{"compound": "C3NTi4 (01-18) surface", "space_group": "R-3m, No. 166", "method": "DFT (r2SCAN)", "remark": "on (01−18), N next to Ti, H to C and Ti", "activation barrier Ea for NH3(ads) dissociation calculated with the r2SCAN functional [eV]": 1.04, "activation barrier Ea for dissociative adsorption of NH3(g) calculated with the r2SCAN functional [eV]": 0.24, "r²SCAN transition state energy for dissociative chemisorption of NH3 [eV]": 0.242}
{"compound": "ErGaO3", "space_group": "P63cm, No. 185", "method": "DFT (r2SCAN)", "bulk modulus B [GPa]": 184}
{"compound": "HfNZr2 (010) surface", "space_group": "Cmc21, No. 36", "method": "r2SCAN+rVV10", "surface energy σ [J m-2]": 2.02}
{"compound": "AlCo3Mn2", "space_group": "P-3m1, No. 164", "method": "DFT (r2SCAN)", "site magnetic moment (max.) [μ_B]": 2.99, "spontaneous magnetization [T]": 1.38, "unsigned degree of spin polarisation at EF [%]": 76, "energy gain of the FM state over the most stable alternative spin configuration [meV per magnetic atom]": 6}
{"compound": "Al4GdMn (010) surface", "space_group": "Cmcm, No. 63", "method": "DFT (r2SCAN)", "workfunction [eV]": 4.03}
{"compound": "HfZr4N", "space_group": "P63/mmc", "system": "(20-23) surface", "method": "DFT (r2SCAN)", "surface energy σ [J m-2]": 1.90}
{"compound": "OZr3", "space_group": "R32, No. 155", "method": "r2SCAN+rVV10", "total magnetic moment per atom [Bohr magnetons per atom]": 0.00}
{"compound": "NbO32Si7Zr8", "space_group": "I-4, No. 82", "method": "PBE0", "crystal density [g/cm³]": 5.31, "formation energy ΔEcp relative to the most competing phases [meV per atom]": 92}
{"compound": "CMo2", "space_group": "P-31m, No. 162", "method": "DFT (r2SCAN)", "modulus of rigidity (G) [GPa]": 155, "Young's modulus (Y) [GPa]": 399, "lab value": "CMo2 (Pbcn): shear modulus = 139 GPa (ultrasonic pulse-echo); CMo2 (β, hcp, P63/mmc): Young's modulus = 533 GPa"}
{"compound": "LiO2Ta", "space_group": "P63/mmc, No. 194", "method": "SCAN", "formation energy per atom [eV atom⁻¹]": -2.58}
{"compound": "GaHf3N2", "space_group": "P63/mmc", "system": "(10-11) surface", "method": "DFT (r2SCAN)", "surface energy σ [J m-2]": 1.92}
{"compound": "Cu2ZnSiSe4", "space_group": "Pmn21", "method": "DFT (r2SCAN)", "total magnetic moment per atom [Bohr magnetons per atom]": 0.00}
{"compound": "AlCl6Mn (33-1) surface", "space_group": "C2, No. 5", "method": "r2SCAN+rVV10", "surface energy σ [J m-2]": 0.27}
{"compound": "chalcopyrite AlCuTe2", "system": "Sn_{Te} defect", "method": "the study of a defect (r2SCAN, against HSE06's band edges)", "defect formation energy at mid-gap under the most favorable growth conditions [eV]": 1.88}
{"compound": "Cu2GeMgSe4", "space_group": "I-42m, No. 121", "method": "an optimally tuned hybrid (PBE-based)", "tuned short-range exact-exchange admixture [%]": 26.8, "quadratic spread of the Wannier function used to tune the functional [Å²]": 0.74}
{"compound": "face-centered cubic Nd", "system": "no spin", "method": "DFT (r2SCAN)", "formation energy per atom [eV atom⁻¹]": 0.01}